Simulation summary

## zirconium tantalum carbide ZrTa<sub>2</sub>C<sub>3</sub> in P-3m1, pair: Ta Zr
PET-MAD, in a cluster expansion on structures that the potential relaxed and DFT didn't results
order–disorder temperature T<sub>OD</sub> from a cluster expansion (CE) of ML-potential energies: 480 K
onset temperature of the fully disordered phase (ML-potential cluster expansion): 500 K
antisite fraction at 1000 K from an MLIP-based cluster expansion: 66.7 %
ordering energy from an MLIP-based cluster expansion: 15 meV atom⁻¹

## CaZrSi2O7 in C2
DD-r²SCANH with spin-orbit coupling results
DD-r²SCANH E<sub>g</sub>(min. direct) − E<sub>g</sub>(fundamental): 0.00 eV

## rhombohedral germanium monoselenide in R3m
HSE06 results
calculated band gap: 0.7 eV
lab value: GeSe (Pnma): band gap 1.2 eV (optical)

## gadolinium iron carbide Gd<sub>2</sub>Fe<sub>17</sub>C<sub>3</sub> in R-3m, (02-21) face
r2SCAN results
surface energy per unit area: 2.3 J/m²

## lanthanum zinc germanide La<sub>2</sub>Zn<sub>3</sub>Ge<sub>6</sub> in Cmcm
Meep, on r²SCAN results
polarization extinction ratio (PER) of the wire grid at 365 nm: 37.3 dB
wire-grid transmission for the passed polarisation at 365 nm: 68 %

## Sc<sub>2</sub>SiS(001) in I4<sub>1</sub>/amd
r²SCAN+rVV10 results
surface energy per unit area: 1.0 J/m²

## silver chromium chloride Ag<sub>6</sub>CrCl<sub>12</sub> in R-3
r2SCAN results
remark: the magnetic order is undecided
largest local moment: 2.67 Bohr magnetons
magnetic polarization J: 0.07 T
Fermi-level spin polarization magnitude: 14 %
energy of the lowest non-ferromagnetic order relative to the ferromagnetic state: -3 meV per magnetic atom

## CdAlSbSe in R3m
strained cells' levels (r²SCAN, without spin-orbit coupling) results
electron deformation potential: 3.4 eV

## Ba2TiSnO6 in Fm-3m
r2SCAN results
magnetic moment: 0.0 μB/atom

## Sr3Zr2O7 in Cmcm
HSE06 results
calculated E<sub>g</sub> (direct): 5.16 eV

## Ba-Tl compound BaTl<sub>2</sub> in P6<sub>3</sub>/mmc
optB86b-vdW results
calculated band gap: 0.0 eV

## barium scandium oxide Ba<sub>3</sub>Sc<sub>4</sub>O<sub>9</sub> in R-3m
r2SCAN results
bulk elastic modulus: 131 GPa

## Sr6BiAl(BO3)6 in R-3
r2SCAN results
G: 46 GPa
Young's modulus of elasticity: 117 GPa

## SiNCl in Pca2<sub>1</sub>
optB86b-vdW results
magnetic moment: 0.0 μB/atom

## geikielite (magnesium metatitanate) in R-3, (10-14) face
r²SCAN+U results
VBM depth below vacuum: 7.2 eV

## hafnium indium carbide Hf<sub>4</sub>InC<sub>2</sub> in Cmcm
phonons alone in r²SCAN, at 300 K results
electron mean free path λ at 300 K (r2SCAN): 5.4 nm